Simulation summary

| formula | symmetry | functional | remark | orientation-averaged shear modulus G [GPa] | Young's modulus of a randomly oriented polycrystal [GPa] | isotropic transverse contraction ratio | elastic stiffness c11 [GPa] | elastic stiffness c12 [GPa] | elastic stiffness c13 [GPa] | lab value |
|---|---|---|---|---|---|---|---|---|---|---|
| ytterbium phosphide | #225 | PBE | - | 39.4 | 98.7 | 0.253 | 165 | 17.1 | 17.1 | C11 = 270.3 GPa (NaCl structure, single crystal, Brillouin scattering), C12 = 150.4 GPa (NaCl structure, single crystal, Brillouin scattering) |
| permingeatite (Cu3SbSe4) | - | vdW-DF3-opt2 | - | 19.1 | 52.1 | 0.362 | 79.8 | 55.2 | 54.6 | shear modulus = 19 GPa (298 K), Young's modulus = 53 GPa (298 K), Poisson's ratio = 0.3 (polycrystal, 96.6% dense, 295 K, from measured sound velocities) |
| monoclinic ZrO2 | P21/c | optB88-vdW | - | 87.8 | 225 | 0.282 | 296 | 164 | 78.2 | shear modulus = 97 GPa (monoclinic, polycrystal, extrapolated to zero porosity), Young's modulus = 240 GPa (monoclinic, ceramic), Poisson's ratio = 0.3 (monoclinic, ceramic) |
| rocksalt barium selenide | #225 | HSE06 | - | 22.6 | 56.7 | 0.252 | 85.3 | 14.5 | 14.5 | - |
| thenardite-type cadmium orthosilicate | - | AM05 | - | 40.9 | 110 | 0.344 | 171 | 60.0 | 130 | - |
| tetragonal tungsten disilicide | #139 | vdW-DF2 | - | 161 | 371 | 0.149 | 357 | 81.8 | 68.5 | shear modulus = 204 GPa, Young's modulus = 468 GPa, Poisson's ratio = 0.14, C11 = 442.8 GPa, C12 = 121.7 GPa, C13 = 81 GPa |
| CaPtO3 | Cmcm | PBEsol | - | 75.3 | 196 | 0.302 | 362 | 98.3 | 68.9 | - |
| rock-salt CaSe | Fm-3m | r²SCAN+D4 | - | 36.9 | 89.9 | 0.218 | 120 | 19.5 | 19.5 | - |
| 211 MAX phase Ta2AlC | - | revTPSS | - | 132 | 326 | 0.237 | 360 | 124 | 136 | shear modulus = 121 GPa (211 MAX phase), Young's modulus = 292 GPa (polycrystal, experiment), Poisson's ratio = 0.2 (211 MAX phase) |
| chalcopyrite CuGaSe2 | I-42d | optB86b-vdW | - | 27.8 | 73.0 | 0.312 | 88.0 | 53.6 | 53.4 | - |
| α-Fe2O3 | R-3c | r²SCAN+U | - | 92.8 | 243 | 0.312 | 360 | 170 | 142 | shear modulus = 95.2 GPa (hematite, isotropic polycrystalline average), Young's modulus = 200 GPa (hematite, approximate), Poisson's ratio = 0.308 (hematite, polycrystal, 298 K, ultrasonic interferometry), C11 = 355.9 GPa (single crystal, 298 K, ultrasonic) |
| euclase (BeAlSiO4(OH)) | - | optB88-vdW | - | 93.9 | 233 | 0.238 | 276 | 83.0 | 99.0 | - |
| bcc molybdenum | - | r²SCAN | - | 127 | 330 | 0.299 | 495 | 163 | 163 | shear modulus = 123 GPa (treated as isotropic solid), Young's modulus = 324 GPa (bcc, 298 K), Poisson's ratio = 0.293 (bcc), C11 = 450 GPa (bcc), C12 = 176 GPa (single crystal, 293 K, ultrasonic) |
| A15 trimolybdenum silicide | - | vdW-DF3-opt2 | - | 132 | 338 | 0.282 | 483 | 146 | 146 | Young's modulus = 295 GPa (A15), C11 = 505 GPa (single crystal, nanoindentation) |
| rutile nickel fluoride | #136 | PBE+D3 | D3 may have made this false | 39.0 | 105 | 0.347 | 133 | 108 | 88.4 | shear modulus = 45.9 GPa, Poisson's ratio = 0.331 (rutile, 300 K, Hill average from single-crystal elastic constants, ultrasonic pulse), C11 = 145 GPa (300 K, ultrasonic pulse superposition), C12 = 110.4 GPa (300 K, ultrasonic pulse superposition), C13 = 90.9 GPa (300 K, ultrasonic pulse superposition) |
| alpha-SnSe | Pnma | SCAN | - | 16.2 | 40.8 | 0.257 | 48.6 | 12.8 | 16.9 | shear modulus = 16 GPa (α), Young's modulus = 26.4 GPa (ultrasonic pulse echo), Poisson's ratio = 0.22 (α) |